AcPtPb (P63/mmc) was studied in r2SCAN, where its density equals 12.22 g/cm³, its energy above the convex hull of competing phases equals 101 meV/atom, its energy of cohesion equals 4.86 eV/atom and its density of states at the Fermi level equals 0.66 per eV per atom.
perovskite CaFeO3 (Pnma) was studied in r²SCAN+U, where its maximum magnetic moment on an individual atom equals 3.65 μB, its magnetisation μ0M equals 0.87 T, its magnitude of the spin polarization at the Fermi level equals 100 % and its FM stabilisation energy against the most favourable competing order equals 14 meV per magnetic atom. In the lab, CaFeO3 (Pnma) shows an ordered moment of 3.5 μB (for Fe, the larger of two Fe moments, in a spiral model, at 15 K, by neutron diffraction, on a powder).
Within r2SCAN, cubic perovskite SrTcO3 is found to have a mean atomic volume of 12.4 Å^3/atom.
SnPO3Cl3 (P-1) was studied in r2SCAN, where its first-step weight loss due to O2 release equals 2.6 %.
Co2Zn3Sb4 (C2/m) was studied in r²SCAN+rVV10, where its density equals 7.31 g/cm³, its energy above the convex hull of competing phases equals 204 meV/atom, its energy of cohesion equals 2.83 eV/atom and its density of states at the Fermi level equals 0.24 per eV per atom.
Within r²SCAN+rVV10, BiPtTiO6 (P21212) is found to have a density of 8.72 g/cm³, an energy above the convex hull of competing phases of 88 meV/atom and an energy of cohesion of 5.12 eV/atom.
Within r2SCAN, Y4MnN5 (C2/m) is found to have a heat of formation of -1.68 eV/atom.
Within r2SCAN, BaCo2SnN2 (P-1) is found to have a mean atomic volume of 18.5 Å^3/atom.